LaB2C (Pbam, No. 55), (011) facet; DFT (r2SCAN); electron work function 2.41 eV
Pb2YSbO6 (C2, No. 5); DFT (r2SCAN); mean atomic volume 14.5 Å³ per atom [observed: Pb2YSbO6 (C2/c): volume = 14.33 Å³/atom (300 K, diffraction)]
LaYCoAlO6 (P2_1, No. 4); DFT (r2SCAN); bulk modulus B 201 GPa
Mn4AlB5 (Cmcm); DFT (r2SCAN); highest magnetic moment on any atom 2.63 μB; μ_0M_s 0.00 T; magnitude of the spin polarization at the Fermi level 0.00 %; min(E_non-FM) − E_FM -78 meV per magnetic atom
CsNb16V9Cr12Si6Bi2 (P-6m2, No. 187); DFT (r2SCAN); mass density 7.30 g/cm3; signed distance to the hull of all other phases (positive above) 112 meV atom⁻¹; crystal binding energy relative to isolated atoms 4.98 eV/atom; Fermi-level density of states 0.65 per eV per atom
SrLa2IrO6 (P2_1/c, No. 14), (001) facet; DFT (r2SCAN) (remark: perhaps lowered by a distortion); surface formation energy 1.04 J/m^2
Co5Pt4 (I4/mmm); DFT (r2SCAN); total magnetic moment per atom 1.28 μ_B/atom
Pt8Zr33N30 (P-1); DFT (r2SCAN); mean atomic volume 12.9 Å³ per atom
Er3Zn4Si4 (P-6m2); a learned potential, on a structure that the potential relaxed and DFT didn't; volume after relaxation with a machine-learning interatomic potential instead of DFT 18.74 Å³ per atom; energy of formation ΔE_f from a machine-learned interatomic potential at the geometry optimized with that potential rather than DFT -0.448 eV/atom; energy relative to competing phases from a machine-learning potential, on a geometry optimized with the potential but not with DFT 65 meV atom⁻¹
CO2-V; r2SCAN+rVV10; mean atomic volume 7.5 Å³ per atom [observed: CO2 (Pa-3): volume = 14.82 Å³/atom (150 K, diffraction)]
Li4MgO3 (C2/c, No. 15); HSEsol; mean atomic volume 8.9 Å³ per atom
Ba8ScHf3Ta4O24 (Pm-3m, No. 221); DFT (r2SCAN); bulk modulus B 177 GPa
BaLa3Sb3 (R3c, No. 161), (21-31) facet; DFT (r2SCAN); surface formation energy 0.73 J/m^2
In4AlAs5 (R3m, No. 160); hybrid DFT (HSE06); E_f -0.38 eV/atom
Li3AsSe4 (I-42m); r2SCAN+rVV10; total magnetic moment per atom 0.00 μ_B/atom
Na9CaZr24N36 (Pm, No. 6); DFT (r2SCAN); G 79 GPa; modulus of elasticity 198 GPa
In7HfGe7BO28 (P1); DFT (r2SCAN); mean atomic volume 12.6 Å³ per atom
Li4SrO (Pmmm), (100) surface; DFT (r2SCAN); surface formation energy 0.42 J/m^2
orthorhombic Sc2W3O12; DFT (r2SCAN); mean atomic volume 18.4 Å³ per atom [observed: volume = 18.19 Å³/atom (100 K, diffraction)]
Pt2Te3 (R-3c, No. 167); DFT (r2SCAN); bulk modulus B 100 GPa
Sc3TaN4 (Cmmm); DFT (r2SCAN); bulk modulus B 248 GPa
MnCrHfO7 (P-31c), (0001) surface; r2SCAN+U+rVV10; CBM depth below vacuum (semi-local functional) 6.57 eV; ionization potential (semilocal DFT) 9.16 eV
HfZn2Al (P4/mmm, No. 123); DFT (r2SCAN); E_f -0.36 eV/atom
PdCrO4 (Cmmm); DFT (r2SCAN); mass density 6.18 g/cm3; signed distance to the hull of all other phases (positive above) 37 meV atom⁻¹; crystal binding energy relative to isolated atoms 4.45 eV/atom